Compound, Space group, System, Method, Remark, Result, lab value
trigonal Cd6S5Se, P3m1, "neutral S vacancy (site 2 of 5), 36-atom supercell", PBE0@PBE, -, calculated max. energy gap near E_F 2.483 eV; calculated energy gap between occupied and unoccupied states 2.483 eV, -
Sn3GeO8, Cmmm, "neutral O vacancy (site 1 of 3), 24-atom cell", HSE06@PBE, -, calculated max. energy gap near E_F 1.752 eV; calculated energy gap between occupied and unoccupied states 1.752 eV, -
monoclinic SnGe2O6, C2, "Bi atom occupying a Sn lattice site, sublattice concentration 1/4", HSE06+D3(BJ), -, calculated max. energy gap near E_F 1.676 eV; calculated energy gap between occupied and unoccupied states 1.476 eV; total spin moment m_s of the cell 1 μ_B; maximum atom-resolved spin moment 0.200 μ_B, -
Al3InO6, R3, "neutral Al interstitial, 40-atom cell", mBJ, -, calculated max. energy gap near E_F 3.919 eV; calculated energy gap between occupied and unoccupied states 0.000 eV, -
orthorhombic NaSbSeTe, Pmn21, "neutral Se self-interstitial, 32-atom supercell", HSE06@PBE, "doubtful: the k-points may have missed a band edge, or a crossing of bands", calculated max. energy gap near E_F 0.303 eV; calculated energy gap between occupied and unoccupied states 0.303 eV, -
BiSbTe3, -, sheet, HSE06 hybrid DFT, -, calculated max. energy gap near E_F 1.127 eV; calculated energy gap between occupied and unoccupied states 1.127 eV, -
Cd2PI, P3m1, "neutral P vacancy, 36-atom cell", HSEsol, -, calculated max. energy gap near E_F 1.404 eV; calculated energy gap between occupied and unoccupied states 0.000 eV; total spin moment m_s of the cell 0.999 μ_B; maximum atom-resolved spin moment 0.041 μ_B, -
monoclinic ordered MoS1.5Se0.5, Pm, "neutral Mo vacancy (next to 4 S and 2 Se), 36-atom supercell", HSE06@PBE, -, calculated max. energy gap near E_F 0.608 eV; calculated energy gap between occupied and unoccupied states 0.418 eV, "MoS1.5Se0.5 (alloy, P63/mmc): optical gap 1.79 eV (1 layer, photoluminescence)"
orthorhombic Ba4Ti2PtO10, Cmce, -, HSE06+D3(BJ), -, calculated max. energy gap near E_F 3.710 eV; calculated energy gap between occupied and unoccupied states 3.710 eV, -
monoclinic MgSbF5, P21/c, -, GGA-PBE, -, calculated max. energy gap near E_F 4.216 eV; calculated energy gap between occupied and unoccupied states 4.216 eV, -
CdCl2 (cadmium chloride), -, "neutral Cd vacancy in a sheet, with +0.8% equibiaxial in-plane strain applied to a 36-atom cell", HSEsol, -, calculated max. energy gap near E_F 5.054 eV; calculated energy gap between occupied and unoccupied states 0.202 eV; total spin moment m_s of the cell 2 μ_B; maximum atom-resolved spin moment 0.190 μ_B, -
HgIn2S4, I41/amd, -, optB88-vdW, -, calculated max. energy gap near E_F 0.462 eV; calculated energy gap between occupied and unoccupied states 0.462 eV, "HgIn2S4 (Fd-3m): band gap 1.67 eV (10 K, optical transmission)"
MgZn4O5, R3m, "neutral O vacancy (site 4 of 5), 30-atom cell", GGA-PBE, -, calculated max. energy gap near E_F 1.159 eV; calculated energy gap between occupied and unoccupied states 1.159 eV, "Zn0.8Mg0.2O (alloy, wurtzite, P63mc): optical gap 3.75 eV (film, 300 K, nominal composition, Mg fraction 0.1725 by EDX, Tauc plot of absorption)"
rhombohedral B2SbAs, R3m, -, PBEsol0, -, calculated max. energy gap near E_F 1.938 eV; calculated energy gap between occupied and unoccupied states 1.938 eV, -
tetragonal Al2AsPO8, I-4, -, HSE06@PBE, -, calculated max. energy gap near E_F 6.676 eV; calculated energy gap between occupied and unoccupied states 6.676 eV, -
monoclinic ordered MoSSe0.75Te0.25, Pm, -, r²SCAN+D3(BJ), -, calculated max. energy gap near E_F 0.661 eV; calculated energy gap between occupied and unoccupied states 0.661 eV, -